* HfO6Pb2Ru (space group I4/m, #87), +1.2% equibiaxial strain in (110): CHGNet 0.3.0 (machine-learned potential) cell volume per atom 14 Å³/atom
* AlPt (space group P-6m2, #187): revPBE cell volume per atom 16 Å³/atom
* HfS8Sn3 (space group R-3m, #166), under uniaxial strain of -1.5% in the [1-100] direction: PBE cell volume per atom 24 Å³/atom
* trigonal Se, under uniaxial strain of -1% in the [11-20] direction: PBE+D3(BJ) (remark: doubtful: it relaxed to a cell whose proportions differ from the given one's by over 8%) cell volume per atom 24 Å³/atom [experiment: unstrained Se (P3121): volume 26.10 Å³/atom (diffraction)]
* Al3AsP2 (space group C222, #21): GFN1-xTB (tight binding) cell volume per atom 21 Å³/atom
* GaIn2SeTe2 (space group P3m1, #156), -3% equibiaxial strain in (0001): PET-OMAD-S (machine-learned potential) cell volume per atom 25 Å³/atom
* O2Sn (space group P42/nmc, #137): CHGNet 0.3.0 (machine-learned potential) cell volume per atom 12 Å³/atom [experiment: O2Sn (P42/mnm): volume 11.92 Å³/atom (diffraction)]
* C3HfMoTa (space group C2/c, #15): PBE cell volume per atom 11 Å³/atom
* AlAs3Ga2 (space group P3m1, #156), -1.6% equibiaxial strain in (10-10): GFN1-xTB (tight binding) cell volume per atom 23 Å³/atom
* V2WN3 (space group P-62c): PBEsol cell volume per atom 9 Å³/atom
* MnPSe3 (space group C2, #5): rev-vdW-DF2 cell volume per atom 22 Å³/atom
* O2Ti-B: Buckingham (force field) cell volume per atom 12 Å³/atom [experiment: O2Ti (P42/mnm): volume 10.38 Å³/atom (diffraction)]
* ordered In0.4Ga0.6P (space group C2, #5): GFN1-xTB (tight binding) cell volume per atom 24 Å³/atom
* ordered Ga0.625Al0.375N (space group Cm, #8), Cm ordering, 50% unlike pairs: PET-MAD-S 1.6 (machine-learned potential) cell volume per atom 11 Å³/atom
* φ-AgIn2, +1.6% equibiaxial strain in (001): r2SCAN cell volume per atom 23 Å³/atom [experiment: unstrained AgIn2 (I4/mcm): volume 22.17 Å³/atom (diffraction)]
* Mg2HfTiO6 (space group Fm-3m): PBE cell volume per atom 12 Å³/atom
* rock-salt PbTe (space group Fm-3m): PBEsol cell volume per atom 34 Å³/atom [experiment: volume 33.90 Å³/atom (diffraction)]
* Ag3Cu3Sn2 (space group Pm, #6): PET-OMAD-S (machine-learned potential) cell volume per atom 16 Å³/atom
* Au3Ag2In2Sn3 (space group Pm): r2SCAN cell volume per atom 23 Å³/atom
* Ge2PbSi (space group P-4m2, #115), +0.5% equibiaxial strain in (001): rev-vdW-DF2 cell volume per atom 27 Å³/atom
* zinc-blende InSb (space group F-43m): PBE cell volume per atom 37 Å³/atom [experiment: volume 34.12 Å³/atom (diffraction)]
* orthorhombic tridymite (SiO2) (space group C2221): SevenNet-0 (machine-learned potential) cell volume per atom 16 Å³/atom [experiment: volume 15.08 Å³/atom (diffraction)]
* Ga5N6Sc (space group R3, #146): r2SCAN cell volume per atom 12 Å³/atom
* HfSiO4 (space group Cmmm): PBE cell volume per atom 10 Å³/atom [experiment: HfSiO4 (I41/amd): volume 10.73 Å³/atom (diffraction)]